formula; space group; case; theory; result; observed
Cu2CdSiS4; I-42m; -; HSE06; "calculated min. direct gap 2.37 eV; bandgap calculated with spin–orbit coupling (SOC) 2.35 eV"; Cu2CdSiS4 (Pmn21): band gap = 2.52 eV (powder, UV/Vis/NIR diffuse reflectance)
Tc3P; I-4; -; r2SCAN; enthalpy of formation -0.37 eV/atom; -
Ti2Co2GeTe; I-42d; (101) surface, no spin; r2SCAN; E_vac − E_VBM 3.80 eV; -
BaSc6Ge2N4; P4/mmm; -; r2SCAN; volume per atom 16.7 Å³ per atom; -
TeO2; P212121; -; HSE06; calculated min. direct gap 4.41 eV; TeO2 (alpha-TeO2 (paratellurite), P41212): smallest direct gap = 3.79 eV (powder, diffuse reflectance spectroscopy)
MnCr2O4; Fd-3m; -; r²SCAN+U; enthalpy of formation -2.34 eV/atom; -
niobium manganese cobalt silicide (NbMnCo3Si); R3m; (10-11) face; r2SCAN; surface energy γ 2.55 J/m^2; -
Zr5PbB8Bi; P3m1; (0001) surface; r²SCAN+rVV10; surface energy γ 0.23 J/m^2; -